Calculations on monoclinic PbZr2GeS6Se2 (space group Cm) (under 1.5 GPa) with rVV10 yield a wavenumber of the lowest-lying optical phonon at the Brillouin zone centre (negative if imaginary) of 32.67 cm-1.
Calculations on PbSi4C (space group Imm2) (-3.6% uniaxial strain along [010], other dimensions held) with HSE06 hybrid DFT yield a density of electronic states g(E) within roughly 0.2 eV on either side of the Fermi level of 0.220 states/eV per atom and a uniaxial normal stress (compression negative) of -6.631 GPa.
With r2SCAN meta-GGA, we obtain for Na2Cu2SSe (space group Amm2) an average volume per atom of 22.8 Å^3/atom.
Calculations on orthorhombic InGa5NPBi4 (space group Pmm2) (lattice parameters set to InGa5NPSb4 values) with DFT (PBEsol) yield a density of electronic states g(E) within roughly 0.4 eV on either side of the Fermi level of 0.127 states/eV per atom.
Calculations on orthorhombic NbW2 (space group Cmcm) ((100) biaxial strain, ε = +1.2%) with PET-OMAD-S (machine-learned potential) yield an average volume per atom of 16.5 Å^3/atom.
Calculations on tetragonal GeSi7C8 (space group P-4m2) with optB88-vdW yield a hole effective mass mh* harmonically averaged over directions of 0.525 m0.
Calculations on tetragonal SnGaKS4 (space group I-4) with CAM-B3LYP yield a calculated band gap of 6.22 eV. In experiments on SnGaKS4 (cubic, Pa-3), the band gap is 2.1 eV.
Calculations on trigonal Al2Hg2CaBa (space group P-3m1) with SevenNet-l3i5 (machine-learned potential) yield a wavenumber of the lowest-lying optical phonon at the Brillouin zone centre (negative if imaginary) of 44.19 cm-1.
Calculations on orthorhombic Na3PSe4 (space group Pmn2_1) with evGW0@r2SCAN yield a calculated band gap of 4.01 eV.
With PET-OMAD-S (machine-learned potential), we obtain for PdSe2 (space group Pa-3) (+1.5% biaxial strain in the (001) plane) an average volume per atom of 19.6 Å^3/atom. Experiment gives unstrained PdSe2 (Pbca) a volume of 21.20 Å³/atom (diffraction).
Calculations on orthorhombic MnCu2SiSe4 (space group Fmm2) with r2SCAN meta-GGA yield a hole effective mass mh* harmonically averaged over directions of 0.397 m0 and a maximum spin magnetic moment on a single atom of 4.310 Bohr magnetons.
With DFT (PBEsol), we obtain for monoclinic AgKO2 (space group C2/m) a bulk modulus K of 48 GPa.
Calculations on monoclinic Zr2VSe2S4 (space group C2/m) with DFT-LDA (remark: doubtful: it includes the strain energy of another functional's geometry) yield a formation enthalpy of -1.26 eV/atom.
With r2SCAN meta-GGA, we obtain for L12 Pt3Ti (space group Pm-3m) (-1% axial strain in the [111] direction) a cell parameter a of 3.915 angstrom, a density ρ of 17.52 g/cc, a mean nearest-neighbor separation of 2.757 angstrom, a minimum first-shell distance around Ti of 2.757 angstrom, a longest Ti–neighbour distance in the first coordination sphere of 2.780 angstrom and a mean ε_trans of 0.271 %. As measured, unstrained Pt3Ti (L1_2, Pm-3m) has a = 3.89 Å.
Calculations on Rb2MgSiTe4 (space group I-42m) with DFT (PBEsol) yield an elastic stiffness constant C33 of 49.31 GPa, an elastic stiffness constant C44 of 8.44 GPa, a VRH Poisson's ratio of 0.274, a longitudinal wave velocity of the polycrystalline aggregate of 2.646 km/s, a polycrystalline shear wave velocity of 1.477 km/s and an elastic-constant Debye temperature TD of 151.6 K.
Calculations on monoclinic Ga2AlCu3S6 (space group C2/m) with DFT-LDA yield a formation enthalpy of -0.59 eV/atom.
With DFT (PBEsol), we obtain for orthorhombic ZnMg3O4 (space group Cmmm) an average volume per atom of 9.4 Å^3/atom.
Calculations on trigonal Be3Mg3Se4Te2 (space group P3m1) with r2SCANh yield an average volume per atom of 23.6 Å^3/atom.
Calculations on cubic NH4At (space group P-43m) with DFT (PBEsol) yield an average high-frequency dielectric constant of 4.126, a long-wavelength index of refraction (isotropic average) of 2.031 and an optical birefringence (extraordinary minus ordinary) of 0.000.
Calculations on BaSrFe2S6 (space group Fm-3m) with WC yield a net spin moment of 0.67 Bohr magnetons per atom.
With OFR2, we obtain for tetragonal Zn2AuSrGe (space group I4mm) (remark: doubtful: it includes the strain energy of another functional's geometry) a formation enthalpy of -0.50 eV/atom.
Calculations on ZrPt3B (space group Pm-3m) with DFT-LDA yield a formation enthalpy of -0.44 eV/atom.
With r2SCAN meta-GGA, we obtain for tetragonal Ir2EuGe2 (space group I4/mmm) (lattice parameters set to CaIr2Ge2 values) (remark: without LO-TO splitting) a highest phonon wavenumber at q = 0 (without LO–TO splitting) of 277 cm-1.
Calculations on tetragonal ZrGd3O (space group P-4m2) (-3% axial strain in the [001] direction) with LDA+U yield a density of electronic states g(E) within roughly 0.4 eV on either side of the Fermi level of 0.920 states/eV per atom and a maximum spin magnetic moment on a single atom of 6.986 Bohr magnetons.